vanadium diboride (VB$_{2}$) (space group R$\bar{3}$m, no. 166) was studied in DFT (r2SCAN), where its calculated electronic band gap equals 0.00 eV. When VB2 (P6/mmm) is measured, the band gap is 0 eV (a metal, no gap).
Within GW (G0W0@r2SCAN), cadmium disulfate (CdS$_{2}$O$_{7}$) (space group P$\bar{1}$, no. 2) (start: r²SCAN) is found to have a calculated electronic band gap of 8.12 eV.
SiP$_{2}$H$_{2}$ (space group Fdd2, no. 43) was studied in hybrid DFT (HSE06), where its calculated electronic band gap equals 2.36 eV.
Fe3S4 (space group I-42m) was studied in DFT (r2SCAN), where its calculated electronic band gap equals 0.19 eV.
Within DFT (r2SCAN), Bi$_{2}$ThO$_{3}$Se$_{2}$ (space group P4/nmm, no. 129) is found to have a calculated electronic band gap of 1.06 eV.
FrAlHBr$_{3}$ (space group P2$_{1}$/c, no. 14) was studied in HSE06+D3, where its calculated electronic band gap equals 6.31 eV.
Within DFT-PBEsol, CsGaO$_{2}$ (space group P2$_{1}$2$_{1}$2$_{1}$, no. 19) is found to have a calculated electronic band gap of 3.18 eV.
Ba$_{2}$Lu$_{2}$S$_{5}$ (space group Amm2, no. 38) was studied in hybrid DFT (HSE06), where its calculated electronic band gap equals 1.68 eV.